Computed values

formula & symmetry & system & theory & remark & result & experimental value \\
\hline
LiAuS2 & Pnnm, orthorhombic & - & MACE-MPA-0 (machine-learned potential) & without LO-TO splitting & maximum zone-center phonon frequency (no LO-TO splitting) 324 cm^-1 & - \\
BaSnO2S & P4/mmm, tetragonal & pressurized to 2 GPa & DFT (PBEsol) & - & atomic volume 17.5 Å^3/atom & - \\
ordered Hf0.5Zr1.5CN & Cm, monoclinic & (100) in-plane biaxial strain of -1.5% & PET-MAD-S 1.6 (machine-learned potential) & - & atomic volume 12.2 Å^3/atom & - \\
Au4MnO4 & I-42m, tetragonal & -1.5% strain applied along the [001] axis & DFT (PBE) & - & length of lattice vector a 8.402 Å; c lattice constant 4.156 Å; theoretical density 10.26 g cm⁻³; mean nearest-neighbor separation 1.981 Å; minimum first-shell coordination distance d_min of O 1.668 Å; d_max from O to its first coordination shell 1.668 Å & - \\
IrPt & Cmmm & - & SevenNet-l3i5 (machine-learned potential) & - & formation energy 0.18 eV/atom & - \\
cubic perovskite lanthanum aluminate & - & +2% [110] uniaxial strain, lateral dimensions fixed & DFT (PBEsol) & - & me* 0.52 mₑ & - \\
wurtzite lithium fluoride & P6_3mc, hexagonal & - & DFT (r2SCAN) & - & calculated energy band gap 8.72 eV & LiF (NaCl structure, Fm-3m): band gap 13.6 eV \\
calcium chloride (CaCl2) & Fm-3m, cubic & (001) in-plane biaxial strain of +3% & AM05 & - & static relative permittivity 13.9 & unstrained CaCl2 (deformed rutile, Pnnm): static permittivity 10.5 \\
Cd2HgZn3S6 & P3m1, trigonal & - & DFT (r2SCAN) & - & calculated energy band gap 1.26 eV & - \\
Li3Ru3PdO8 & R-3m, rhombohedral & using the Li3Fe3PdO8 cell parameters & SCAN & doubtful: the run may have ended in a false, metastable or unconverged electronic or spin state & net magnetization 0.00 μ_B/atom & - \\
SnPt2S6 & P-31m, trigonal & - & PBE+D3(BJ) & - & formation energy -0.49 eV/atom & - \\
ThCr2Si2-type LaCo2P2 & I4/mmm & no spin & DFT (PBEsol) & - & average DOS within approximately ±0.4 eV of the Fermi level 0.801 states/eV per atom; total energy with respect to the ferromagnetically initialised solution 4.26 meV per Co atom & - \\
MnZnTe2 & P-3m1, trigonal & - & MACE-MPA-0 (machine-learned potential) & - & formation energy -0.17 eV/atom & - \\
ordered InSe0.75S0.25 & - & 2D form & HSE06@PBE & - & calculated min. direct gap 2.353 eV & - \\
C40 CrSi2 & P6222 & +3% uniaxial strain along [0001] & GW (G₀W₀@PBE) & - & calculated min. direct gap 0.797 eV & unstrained CrSi2 (P6222): smallest direct gap 0.67 eV (optical absorption) \\
SiGe & P3m1 & +0.75% shear strain between [1-100] and [0001] & HSE06@PBE & - & calculated min. direct gap 1.137 eV & - \\
ReSTe & - & 2D form, using the NbSTe cell parameters & RPBE & doubtful & largest atomic spin magnetic moment 0.050 μB & - \\
Ir2NiRhAl8 & C222 & - & MACE-MPA-0 (machine-learned potential) & without LO-TO splitting & maximum zone-center phonon frequency (no LO-TO splitting) 358 cm^-1 & - \\
Mg3HgS2Se2 & Cm & - & DFT (PBE) & - & calculated min. direct gap 1.289 eV & - \\
ordered ZnSn0.5Ge0.5O3 & R3, rhombohedral & ε_biax = +2.25% in the (0001) plane, all other strains zero & GLLB-SC & - & calculated min. direct gap 3.527 eV & - \\
MgZnTe2 & Cm & - & MACE-MPA-0 (machine-learned potential) & - & formation energy -0.69 eV/atom & - \\
brookite titanium dioxide & Pbca, orthorhombic & +1.5% strain applied along the [010] axis & rigid-ion Morse (force field) & - & atomic volume 10.9 Å^3/atom & unstrained TiO2 (Pbca): volume 10.72 Å³/atom (diffraction) \\
ordered YNi4Ga0.5Al0.5 & Cmmm, orthorhombic & - & DFT (r2SCAN) & doubtful: it includes the strain energy of another functional's geometry & formation energy -0.48 eV/atom & - \\
6H-silicon carbide & - & ε_biax = +1.6% in the (0001) plane, all other strains zero & DFT (PBE) & - & mean nearest-neighbor separation 1.910 Å; minimum first-shell coordination distance d_min of C 1.908 Å; d_max from C to its first coordination shell 1.924 Å & - \\
W2MoO9 & P4/mmm, tetragonal & pressurized to 5 GPa & rSCAN & - & calculated energy band gap 0.17 eV & - \\
RuWCN & P-6m2, hexagonal & - & DFT (PBEsol) & - & atomic volume 10.0 Å^3/atom & - \\
CoNi2AgAl4 & P4/mmm & - & PET-OMat-S (machine-learned potential) & without LO-TO splitting & maximum zone-center phonon frequency (no LO-TO splitting) 336 cm^-1 & - \\
Fe3CoNi2 & P4/mmm, tetragonal & (001) in-plane biaxial strain of +1% & DFT (PBE) & - & length of lattice vector a 2.542 Å; c lattice constant 10.57 Å; theoretical density 8.354 g cm⁻³; mean nearest-neighbor separation 2.515 Å; minimum first-shell coordination distance d_min of Ni 2.520 Å; d_max from Ni to its first coordination shell 2.542 Å & - \\
W3S8 & Cmmm, orthorhombic & - & DFT (PBE) & - & theoretical density 5.858 g cm⁻³; mean nearest-neighbor separation 2.349 Å; length of lattice vector a 7.801 Å; b-axis lattice constant 12.65 Å; c lattice constant 4.641 Å; average first-shell bond length around the S site 2.466 Å & - \\
molybdenum ditelluride (MoTe2) & - & 2D form & hybrid DFT (HSE06) & - & ionization potential (IP) 5.22 eV & - \\
silicon-XII & - & pressurized to 7.5 GPa & EDIP (force field) & - & frequency of the lowest Γ-point optical mode (negative values denote imaginary frequencies) -82.90 cm^-1 & - \\
FeAsS & P21/c & -4.5% biaxial strain in the (100) plane & DFT (PBE) & doubtful & frequency of the lowest Γ-point optical mode (negative values denote imaginary frequencies) 142.0 cm^-1; direction-averaged optical dielectric constant 23.62; n_avg (long-wavelength limit, mean over directions) 4.861 & - \\